First-principles data

* thortveitite-type manganese pyrophosphate: HSE06+D3 (remark: D3 may have made this false) spin moment at the Mn site 4.24 Bohr magnetons
* Cr3B4 (Immm): PBE0 atomic volume 8.5 A^3/atom [experiment: volume 8.20 Å³/atom (diffraction)]
* α-yttrium: BEEF-vdW spin moment at the Y site 0.00 Bohr magnetons
* zinc blende gallium phosphide (F-43m): r2SCAN meta-GGA aggregate shear modulus 57.9 GPa, orientation-averaged Young's modulus 142 GPa, polycrystalline Poisson's ratio ν 0.229, elastic stiffness constant C11 142 GPa, elastic stiffness constant C12 60.5 GPa, elastic stiffness constant C13 60.5 GPa [experiment: shear modulus 55.3 GPa (isotropic average of measured elastic constants), Young's modulus 142 GPa, Poisson's ratio 0.31 (single crystal), C11 140.5 GPa (quoted from Yogurtcu et al. 1981), C12 62.03 GPa (zinc blende, 300 K)]
* mixed-valence perovskite CsAuCl3: B3LYP calculated smallest valence-to-conduction band separation at the same k-point 2.25 eV
* C16 Zr2Ni: GGA-PBE lattice constant a 6.505 Å, c-axis length 5.235 Å [experiment: a = 6.483, c = 5.267 Å (CuAl2 (C16) type, 298 K)]
* 1T-titanium diselenide: vdW-DF2 bulk modulus 29 GPa
* filled skutterudite CeOs4P12: rVV10 bulk modulus 160 GPa [experiment: bulk modulus 150 GPa (filled skutterudite, LaFe4P12 type, x-ray diffraction)]
* B2 ScAu: vdW-DF-cx atomic volume 18.9 A^3/atom [experiment: volume 19.14 Å³/atom (diffraction)]
* cubic vacancy-ordered double perovskite rubidium hexaiodotellurate: r2SCAN+D3 ΔHf -0.88 eV/atom
* ferberite (iron tungstate) (P2/c), structure optimized with r2SCAN+U: HISS calculated electronic band gap 3.34 eV
* lithium gadolinium fluoride (I4_1/a): vdW-DF2 atomic volume 13.1 A^3/atom